GGA-PBEsol gives orthorhombic ordered Sn0.5Ge0.5AlP2 (Amm2) (ordering with Amm2 symmetry, 0% of pairs unlike) a cell volume per atom of 21 Å³/atom. GGA-PBEsol predicts that Cu3SbSe4 (I-42m) (+2% uniaxial strain along [001]) has an electronic density of states near the Fermi level (within about 0.2 eV) of 0.336 states/eV per atom, an energy relative to the unstrained structure of 0.946 meV atom⁻¹ and a uniaxial stress (+ tensile, − compressive) of 0.788 GPa. HISS gives RhAg7 (Fm-3m) a calculated band gap E_g of 0.0 eV. When unstrained Fe3Sn (D0_19, P63/mmc) is measured, a = 5.44, c = 4.36 Å (oxygen-stabilised phase). GGA-PBEsol gives hexagonal Fe-Sn compound Fe3Sn (P6_3/mmc) (under biaxial strain of +1% in the (10-10) plane) a c-axis lattice parameter of 4.296 Å, a crystal density of 8.919 g cm⁻³, an average nearest-neighbor distance of 2.493 Å, a smallest first-neighbour distance of iron of 2.435 Å, a distance from iron to the furthest atom in its first coordination sphere of 2.954 Å and an out-of-plane strain normal to (10-10) of -0.943 %. SCAN predicts that monoclinic zirconium tantalum carbide (ZrTa6C7) (C2/m) (under biaxial strain of +1% in the (001) plane) has an electronic density of states near the Fermi level (within about 0.4 eV) of 0.289 states/eV per atom. B3PW91 predicts that rhombohedral thallium iron chloride (TlFeCl6) (R-3) has a calculated band gap E_g of 2.1 eV. optB88-vdW gives rhombohedral Ni-Al compound NiAl (R-3m) an elastic-constant Debye temperature T_D of 455.6 K. r²SCAN-L predicts that tetragonal Pt-Ni compound Pt5Ni3 (I-4m2) has a net magnetization of 0.4 μB per atom. In the lab, unstrained SnBr2 (Pnma) shows a band gap of 3.4 eV (powder, 300 K, diffuse reflectance). r²SCAN+rVV10 predicts that SnBr2 (Pnma) (+3% uniaxial strain along [001], other dimensions held) has a calculated band gap E_g of 2.7 eV. In the lab, SnS (Pnma) shows a formation enthalpy of -110 kJ/mol, or -0.57 eV/atom (298 K, thermochemical tables). RPA@r²SCAN predicts that SnS (P63mc) (remark: doubtful: it includes the strain energy of another functional's geometry) has a ΔE_f of -0.3 eV/atom. HSE predicts that monoclinic WO3 (P2_1/c) (remark: doubtful) has a directional harmonic mean hole mass ⟨1/m_h*⟩⁻¹ of 1.695 m_0. HSE predicts that tetragonal vanadium gallium sulfide (V2GaS4) (I4_1/amd) (remark: doubtful: the run may have ended in a false, metastable or unconverged electronic or spin state) has a calculated band gap E_g of 0.0 eV. AM05 gives rhombohedral Hf-V-Rh compound Hf2V3Rh (R-3m) a cell volume per atom of 16 Å³/atom. PET-OMat-S (machine-learned potential) predicts that tetragonal Ta-Mn-Ni-Rh compound TaMnNiRh (I-4m2) (uniaxially strained by +1.5% along [001], zero transverse strain) has an energy relative to the unstrained structure of 2.636 meV atom⁻¹ and a uniaxial stress (+ tensile, − compressive) of 4.003 GPa. GGA-PBEsol gives monoclinic Cu-Zn compound Cu9Zn2 (C2/m) a cell volume per atom of 12 Å³/atom. GGA-PBEsol predicts that tetragonal Ta-Mo-Co compound TaMoCo (I4mm) has a ΔE_f of 0.1 eV/atom. Measurements on RbCrI3 (C2) find a volume of 37.65 Å³/atom (diffraction). GGA-PBEsol gives RbCrI3 (C2/m) (spins alternating (001) planes) a cell volume per atom of 36 Å³/atom. r²SCANh gives monoclinic C6H6N2O4S (Cc) a calculated smallest valence-to-conduction band gap at the same k-point of 3.745 eV. EAM (force field) predicts that tetragonal Co-Ni-Cu compound CoNi3Cu4 (P4mm) has a cell volume per atom of 11 Å³/atom. r²SCAN predicts that Ir3Sn4 (R-3m) has a cell volume per atom of 20 Å³/atom. GGA-PBEsol gives tetragonal Ti-Fe-Ni compound Ti2FeNi9 (P4/mmm) an electronic density of states near the Fermi level (within about 0.4 eV) of 0.596 states/eV per atom, a spin polarization near the Fermi level of -22.06 % and a largest single-site spin moment (m_max) of 3.018 μB. PBEsol+SOC predicts that tetragonal PtGdPO (P4/nmm) has an electronic density of states near the Fermi level (within about 0.2 eV) of 0.404 states/eV per atom, a largest single-site spin moment (m_max) of 6.704 μB and a maximum absolute m_orb over all atomic sites of 0.041 μB. GGA-PBEsol gives tetragonal barium lutetium ruthenium oxide (Ba2LuRuO6) (P4/mmm) (remark: doubtful) a spin polarization near the Fermi level of 48.41 %. SCAN+rVV10 gives Pb3Cl4Br2 (P-3m1) a ΔE_f of -1.3 eV/atom. evGW0@r²SCAN predicts that C4H11NO2S (Pmn21) (+3.38% shear strain between [100] and [001]) has a calculated smallest valence-to-conduction band gap at the same k-point of 9.834 eV. GGA-PBEsol gives monoclinic Be3Pb3S2Se4 (Cm) (ε_[010] = -0.75%, uniaxial) a cell volume per atom of 24 Å³/atom. HSE predicts that orthorhombic Hf-Ti-Pt compound HfTi2Pt (Ama2) has an electronic density of states near the Fermi level (within about 0.2 eV) of 0.857 states/eV per atom. GGA-PBEsol predicts that rhombohedral hafnium niobium oxide (HfNb3O8) (R-3m) (under biaxial strain of +2% in the (0001) plane) has a cell volume per atom of 10 Å³/atom. GW (G₀W₀@HSE06) predicts that monoclinic SbAs3Se6 (P2_1/m) has a calculated band gap E_g of 1.0 eV. OFR2 gives Fe5Co3B8 (Cm) a net magnetization of 0.4 μB per atom. HSE gives tetragonal yttrium uranium oxide (YUO4) (P4/mmm) (remark: doubtful) an electronic density of states near the Fermi level (within about 0.2 eV) of 0.110 states/eV per atom and a spin polarization near the Fermi level of 100 %. HSE predicts that trigonal ordered Si1.5Sn0.5C (P3m1) ((0001) biaxial strain, ε_∥ = +1.5%, ε_⊥ = 0) has a calculated band gap E_g of 0.0 eV.